First-principles data

Measurements on LuN (Fm-3m) find a volume of 13.53 Å³/atom (diffraction).
Task: estimate the r2SCAN meta-GGA result for lutetium(III) nitride [Fm-3m].
Answer: volume 13 Å³ per atom

Experiment gives SnPt (P63/mmc) a volume of 19.81 Å³/atom (diffraction).
Q: What does PBE+D3 give for NiAs-type SnPt?
A: The volume is 20 Å³ per atom.

In the lab, La2Ti2O7 (P21) shows a volume of 12.65 Å³/atom (diffraction).
Task: estimate the RPBE result for La2Ti2O7 [P21].
Answer: volume 14 Å³ per atom

In the lab, GaS (P63/mmc) shows a volume of 21.57 Å³/atom (diffraction).
Task: estimate the revTPSS result for β-GaS [P63/mmc] (remark: it relaxed far from the starting structure).
Answer: volume 27 Å³ per atom

Task: estimate the HSE06+D3 result for CuDyGe [P6$_3$mc].
Answer: volume 18 Å³ per atom

When CdSe (P63mc) is measured, the volume is 28.05 Å³/atom (diffraction).
Task: estimate the PBE+D3 result for wurtzite cadmium(II) selenide.
Answer: volume 29 Å³ per atom

In experiments on OsB2 (Pmmn), the volume is 9.14 Å³/atom (diffraction).
Q: What does LAK give for orthorhombic OsB2 [Pmmn]?
A: The volume is 9 Å³ per atom.

In experiments on Cu2ZnSnSe4 (I-42m), the volume is 22.93 Å³/atom (diffraction).
Task: estimate the vdW-DF-cx result for stannite copper zinc tin selenide.
Answer: volume 23 Å³ per atom